First-principles data

At the rVV10 level, a sheet of PtS2 [P-3m1] (1 layer) (remark: doubtful: it includes the strain energy of another functional's geometry) shows a heat of formation of -0.35 eV per atom.
At the RPBE+D3 level, a sheet of PbI2 [P63mc] (3 layers) shows an E_vac − E_VBM of 5.86 eV.
According to HSE06@PBE, Al_B in a sheet of BN (site fraction 1/16) (remark: doubtful) has an E_vac − E_VBM of 6.70 eV.
Measurements on GaLiSe2 (Pna21) find a band gap of 3.65 eV (single crystal, 298 K). According to PBE0@PBE, GaLiSe₂ [P4̄m2, #115] has a calculated Eg of 2.93 eV.
Experiment gives undoped SiC (6H, P63mc) a band gap of 3.0 eV (298 K). According to GFN1-xTB (tight binding), a neutral C-on-Si antisite (site 3 of 3) in 6H-SiC [P63mc] (48-atom cell) has a calculated largest energy gap near the Fermi level of 2.252 eV and a calculated HOMO-LUMO energy gap ΔEHL of 2.252 eV.
According to PET-OMat-S (machine-learned potential), a nanosheet of PtSnSe₄ [C2/m, #12] (1L) (remark: doubtful: it includes the strain energy of another functional's geometry) has a heat of formation of -0.39 eV per atom.
At the r2SCAN+SOC level, the (100) surface of TaZrCu [I4mm] (8.6 Å film) shows a vacuum work function of 3.83 eV.
At the PET-OMat-S (machine-learned potential) level, neutral Ta_Mo in MoTaN₂ [P3̄m1, #164] (36-atom cell, μi = μi(pure element)) shows a defect formation enthalpy ΔHf of -1.14 eV.
At the r2SCAN+rVV10 level, neutral Se_S in Pt₃S₂Se₄ [C2/m, #12] (calculated in a cell of 27 atoms) shows an average DOS within approximately ±0.4 eV of the Fermi level of 0.130 states/eV per atom.
At the GGA-PBE level, the SnCs₂Br₂I₄(1 1 0) surface [Imm2, #44] (20.6 Å thick film) shows a ⟨dNN⟩ of 3.068 Å, a z_max − z_min of the slab's atomic positions of 17.19 Å and a minimum distance between any two atoms of 2.659 Å.
According to GGA-PBEsol, Cd_Cu (site 1 of 2) in kesterite SnZnCu₂S₄ (+2% biaxial strain in the (001) plane, 1/8 doping) has a unit cell dimension a of 5.490 Å, a c of 10.70 Å, a mean dopant-site bond length (CN = 4) of 2.517 Å and a relative change in mean atomic volume of 2.243 %.
At the DFT-LDA level, Sb substituting for Si in thortveitite (Sc2Si2O7) [C2/m] (1 in 6) (remark: doubtful: it includes the strain energy of another functional's geometry) shows a ΔE_sub of 7.54 eV.
According to GGA-PBEsol, ordered Si₀.₅Ge₀.₅ [Iba2, #45] has an average volume per atom of 19.4 Å^3/atom.
In the lab, the (110) surface of InP (F-43m) shows an ionisation energy of 5.69 eV ((110) face, photoelectric threshold). At the r²SCAN level, the (110) surface of zinc-blende InP [F-43m] (8.4 Å film) shows an E_vac − E_VBM of 5.47 eV.
At the GGA-PBEsol level, Al substituting for Si (next to 2 Si, 3 Ti and 4 Zr) in ZrTiSi2 [Pmc21] (1 in 16) shows a unit cell dimension a of 3.707 Å, a b of 5.152 Å, a c of 6.755 Å, a mean dopant-site bond length (CN = 9) of 2.676 Å and a relative change in mean atomic volume of 0.761 %.
At the r²SCAN level, neutral V_Ga in ordered GaSb₀.₂₅As₀.₇₅ [P4̄3m, #215] (32-atom cell, μi = μi(pure element)) (remark: doubtful: it includes the strain energy of another functional's geometry) shows a defect formation enthalpy ΔHf of 3.46 eV.
At the r²SCAN level, neutral V_Hf in ferroelectric orthorhombic HfO₂ (O-rich limit, 24-atom supercell) (remark: doubtful) shows a defect formation enthalpy ΔHf of 5.64 eV.
According to GGA-PBE, neutral Au_Cu in Cu₃AuMg₂ [R3̄m, #166] (-0.75% biaxial strain in the (0001) plane (cubic {111}), 24-atom supercell, referenced to the pure elements) has a defect formation enthalpy ΔHf of -0.22 eV.
At the r²SCAN level, Ga_Fe (site 1 of 2) in Pt₂Co₅Fe₃ [P4/mmm, #123] (8.33% Ga doping) shows an average DOS within approximately ±0.4 eV of the Fermi level of 0.538 states/eV per atom, a near-EF spin polarization of -52.82 %, a total magnetization of the cell of 72.42 μB and a maximum site-projected spin moment of 3.056 μB.
According to GGA-PBEsol, a neutral O vacancy (4-fold site) in LiBO2 [P21/c] (32-atom cell) has a mean outward displacement of first-shell atoms from the defect site of -0.122 Å and a largest displacement magnitude among host-lattice atoms of 0.126 Å.
At the DFT-LDA level, As_N (site 3 of 3) in Ti₃CN₂ [P1̄, #2] (site fraction 1/12) (remark: doubtful: it includes the strain energy of another functional's geometry) shows a ΔE_sub of 5.93 eV.
At the GGA-PBEsol level, GaCu₂BSe₄ [I4̄, #82] shows a calculated largest energy gap near the Fermi level of 0.923 eV and a calculated HOMO-LUMO energy gap ΔEHL of 0.923 eV.
According to GGA-PBE, neutral V_Ta in TiSi₂TaC₄ [P3m1, #156] (calculated in a cell of 32 atoms) has a mean outward displacement of first-shell atoms from the defect site of 0.095 Å and a largest displacement magnitude among host-lattice atoms of 0.163 Å.
According to GGA-PBE, the (110) surface of MoCrAl [I4mm] (8.7 Å film) (remark: doubtful) has a vacuum work function of 4.79 eV.
According to GGA-PBE, the AlN(1 1 0) surface [F4̄3m, #216] (18.6 Å thick film) has a surface energy γ of 2.22 J/m2.
At the MACE-MPA-0 (machine-learned potential) level, the CoGe₂(101̄0) surface [P3̄m1, #164] (7.9 Å thick film) shows a surface energy γ of 0.58 J/m2.
At the rev-vdW-DF2 level, neutral V_Si (site 1 of 2) in MoSiC₂ [P3m1, #156] (32-atom cell, μi = μi(pure element)) (remark: doubtful: it includes the strain energy of another functional's geometry) shows a defect formation enthalpy ΔHf of 5.83 eV.
According to GGA-PBEsol, neutral V_Al in AlInPt [I4̄m2, #119] (24-atom simulation cell, +3.6% equibiaxial strain parallel to (001)) has a mean outward displacement of first-shell atoms from the defect site of -0.006 Å and a largest displacement magnitude among host-lattice atoms of 0.153 Å.
In experiments on SnO2 (tetragonal, P42/mnm), the formation enthalpy is -580.7 kJ/mol (298 K). According to SevenNet-0 (machine-learned potential), SnO₂ [I4̄2d, #122] has a heat of formation of -1.34 eV per atom.
According to GGA-PBEsol, the WGeSi(1 0 0) surface [P4/nmm, #129] (8.1 Å thick film) has an average DOS within approximately ±0.2 eV of the Fermi level of 0.559 states/eV per atom.
According to revPBE, the (100) surface of IrCoNiSi6 [I4mm] (3.9 Å film) (remark: doubtful: it includes the strain energy of another functional's geometry) has a surface energy γ of 1.34 J/m2.
According to r2SCAN+D3(BJ)-ATM+SOC, Cd_Ga (site 2 of 2) in Ga₂Ba [P4/nmm, #129] (site fraction 1/16) has an average DOS within approximately ±0.4 eV of the Fermi level of 0.311 states/eV per atom.